Calculated properties

compound	space group	case	functional	remark	result	observed
CdZn3Se4	Cm	-	r2SCAN+D4	-	calculated largest eigenvalue gap in the neighborhood of the Fermi level 1.587 eV; calculated energy gap between occupied and unoccupied states 1.587 eV	CdZn3Se4 (alloy, F-43m): band gap 2.46 eV (film, 15 K, photoluminescence)
MgZnO2	P-4m2	(100) surface, 11.3 Å film	SevenNet-l3i5+D3(BJ) (machine-learned potential)	-	surface energy per unit area 1.4 J/m²	-
NaSnBr3	Cmc21	nanosheet, number of layers: 2	TASK	-	electron affinity (EA) 3.1 eV	-
LuMn2Ge2	I4/mmm	-	DFT-r2SCAN	-	net magnetic moment μ 1.0 μ_B/atom	-
Ta5NbMo6(001) slab	Immm	13.5 Å thick	DFT (LDA)	doubtful: it includes the strain energy of another functional's geometry	surface energy per unit area 3.3 J/m²	-
BaSr2FeSn2O9	P-3m1	-	HISS	-	DOS near E_F (about ±0.4 eV) 0.073 states/eV per atom; spin polarization near E_F 99.99 %; largest local spin magnetic moment μ_spin 3.852 μ_B	-
TiTaNbIr	F-43m	(110) surface, 6.7 Å film	r2SCAN+SOC	doubtful: it includes the strain energy of another functional's geometry	surface energy per unit area 2.6 J/m²	-
PdIn2	-	(111)-oriented film, thickness of about 7 Å, with substitution of the outermost In by Cd	DFT-r2SCAN	doubtful	DOS near E_F (about ±0.2 eV) 0.455 states/eV per atom	-